Computed values

rhombohedral perovskite potassium niobate by DFT-PBE (remark: doubtful) => hole mass (harmonic mean over directions) 1.624 m_e
O3-NaRhO₂ by DFT-PBE => volume 11 Å³ per atom [experimental value: volume 10.75 Å³/atom (diffraction)]
MoB (P-6m2) by DFT-r2SCAN => calculated band gap 0.0 eV [experimental value: MoB (phase not stated): band gap 0 eV (a metal, no gap)]
Ta₂ZrC₃ (#139) by PET-OMAD-S (machine-learned potential) (remark: without LO-TO splitting) => top optical phonon 661 cm⁻¹